Simulation summary

We ran HSE06@PBE on HfSn2GeN4 in Cm and found that its calculated band gap is 1.92 eV.
We ran LDA on La2Si3O9 in P63/m and found that its hole mass (harmonic mean over directions) is 2.634 m_e.
When TiRh in P4/mmm is calculated with PBE, the volume is 15.0 Å³/atom. When it is measured, the volume is 14.60 Å³/atom (diffraction).
We ran PBE on Y5LaO9 in Cm (biaxial ε_∥ = -0.8%, (001) plane) and found that its lattice constant a is 14.02 Å, its lattice constant b is 3.524 Å, its lattice constant c is 8.783 Å, its density is 5.639 g/cm³, its mean distance to the nearest neighbour is 2.263 Å and its shortest distance from La to its first shell of neighbours is 2.311 Å.
When SnSi2O6 in C222 is calculated with PBEsol, the volume is 16.2 Å³/atom.
We ran PBEsol on SiGe9 in R3m and found that its formation energy is 0.01 eV/atom.
We ran PBE on Ni11V6B4C in C2/m and found that its lattice constant a is 10.63 Å, its lattice constant b is 7.521 Å, its lattice constant c is 6.515 Å and its β of the conventional cell is 119.7 °.
When Ni3Pt3FeCu in P-4m2 is calculated with PET-OMat-S (machine-learned potential), the bulk modulus is 188 GPa.
We ran LDA on ZnCdTe2 in P-4m2 (+1.2% biaxial strain in the (001) plane) and found that its lattice constant a is 4.408 Å, its lattice constant c is 6.128 Å, its density is 6.038 g/cm³, its mean distance to the nearest neighbour is 2.651 Å, its shortest distance from Te to its first shell of neighbours is 2.617 Å and its longest distance from Te to its first shell of neighbours is 2.756 Å.
We ran PBEsol on LiNaAsPN4 in I-4 and found that its shear modulus (Hill average) is 69.72 GPa, its Young's modulus (Hill average) is 173.0 GPa, its elastic constant C11 is 235.3 GPa, its elastic constant C12 is 40.07 GPa and its elastic constant C13 is 85.36 GPa.
When LaLuO3 in P3m1 is calculated with PBE, the electron effective mass is 1.17 m_e.
We ran r2SCAN on Sr3Zr2RuO9 in P4/mmm and found that its density is 5.618 g/cm³, its mean distance to the nearest neighbour is 2.185 Å, its lattice constant a is 4.085 Å, its lattice constant c is 12.23 Å and its mean distance from the Zr site to its 6 nearest neighbours is 2.055 Å.